rock salt CrN by GGA-PBE (remark: not the ground state) -> density ρ 6.133 g/cm³, mean nearest-neighbour distance 2.075 Å, a-axis length 4.150 Å, avg. NN distance at the Cr site (6 neighbors) 2.075 Å; vs lab value: density = 6.12 g/cm³ (fcc), a = 4.138 Å (cubic)
HfSi4C5 (space group I-4) by GGA-PBEsol -> density ρ 5.161 g/cm³, mean nearest-neighbour distance 1.915 Å, a-axis length 7.067 Å, unit-cell parameter c 4.521 Å, avg. NN distance at the Hf site (4 neighbors) 2.138 Å
Pb3HfTi2O9 (space group P-3m1) by r²SCAN -> density ρ 8.946 g/cm³, mean nearest-neighbour distance 2.103 Å, a-axis length 5.651 Å, unit-cell parameter c 6.980 Å, avg. NN distance at the Pb site (12 neighbors) 2.838 Å
wurtzite ZnTe (space group No. 186) by GGA-PBE -> density ρ 5.426 g/cm³, mean nearest-neighbour distance 2.675 Å, a-axis length 4.360 Å, unit-cell parameter c 7.175 Å, avg. NN distance at the Zn site (4 neighbors) 2.677 Å; vs lab value: a = 4.27, c = 6.99 Å (diffraction); ZnTe (cubic, F-43m): density = 5.72 g/cm³ (298 K)
MgCu2-type SrAl₂ by GGA-PBEsol -> density ρ 3.408 g/cm³, mean nearest-neighbour distance 3.067 Å, a-axis length 8.203 Å, avg. NN distance at the Sr site (16 neighbors) 3.438 Å; vs lab value: a = 8.325 Å; SrAl2 (orthorhombic, Imma): density = 3.12 g/cm³
Ir (space group Fd-3m) by GGA-PBE -> density ρ 20.43 g/cm³, mean nearest-neighbour distance 2.696 Å, a-axis length 7.211 Å, shortest Ir nearest-neighbor distance 2.550 Å; vs lab value: Ir (Fm-3m): density = 22.5 g/cm³ (given as specific gravity)
Ag3Na5O4 (space group I4/mmm) by GGA-PBE -> density ρ 4.228 g/cm³, mean nearest-neighbour distance 2.193 Å, a-axis length 6.882 Å, unit-cell parameter c 8.335 Å, avg. NN distance at the Ag site (2 neighbors) 2.068 Å
TaCo₂ (space group No. 139), at p = 9 GPa by GGA-PBEsol -> density ρ 13.51 g/cm³, mean nearest-neighbour distance 2.523 Å, avg. NN distance at the Co site (12 neighbors) 2.632 Å; vs lab value: TaCo2 (α, MgZn2 type, P63/mmc) at ambient pressure: density = 12.73 g/cm³ (X-ray density, X-ray diffraction)
ordered Sn₀.₅Ge₀.₅O₂ (space group No. 9) by GGA-PBE -> density ρ 3.120 g/cm³, mean nearest-neighbour distance 1.823 Å, a-axis length 12.63 Å, lattice parameter b 8.991 Å, unit-cell parameter c 5.228 Å, cell angle beta (conventional cell) 113.7 degrees
Ni₂InSb (space group No. 123) by GGA-PBEsol -> density ρ 9.413 g/cm³, mean nearest-neighbour distance 2.728 Å, a-axis length 4.380 Å, unit-cell parameter c 3.255 Å, avg. NN distance at the Ni site (12 neighbors) 2.851 Å
Rb₂TeF₆ (space group No. 225) by GGA-PBE -> density ρ 3.513 g/cm³, mean nearest-neighbour distance 2.371 Å, a-axis length 9.205 Å, mean distance between the F site and its first-shell neighbors 2.117 Å
TaReSSe₃ (space group No. 156) by PBE+D3(BJ) -> density ρ 9.027 g/cm³, mean nearest-neighbour distance 2.510 Å, a-axis length 3.343 Å, unit-cell parameter c 12.09 Å, avg. NN distance at the Re site (6 neighbors) 2.516 Å
Ni₂CoInSb (space group No. 156) by GGA-PBEsol -> density ρ 9.093 g/cm³, mean nearest-neighbour distance 2.471 Å, a-axis length 4.103 Å, unit-cell parameter c 5.171 Å, avg. NN distance at the Co site (11 neighbors) 2.656 Å
CrTaO₄ (space group No. 31) by GGA-PBEsol -> density ρ 6.977 g/cm³, mean nearest-neighbour distance 1.908 Å, a-axis length 3.031 Å, lattice parameter b 9.915 Å, unit-cell parameter c 4.703 Å, avg. NN distance at the Ta site (6 neighbors) 1.999 Å
Ti₃VGe₄Si₄ (space group No. 44) by GGA-PBE -> density ρ 5.522 g/cm³, mean nearest-neighbour distance 2.654 Å, a-axis length 4.645 Å, lattice parameter b 9.264 Å, unit-cell parameter c 8.349 Å, avg. NN distance at the Ti site (10 neighbors) 2.731 Å
B2 AuCd by GGA-PBEsol (remark: doubtful) -> density ρ 14.06 g/cm³; vs lab value: AuCd (trigonal, P31m): density = 14.02 g/cm³ (298 K, X-ray density, X-ray diffraction)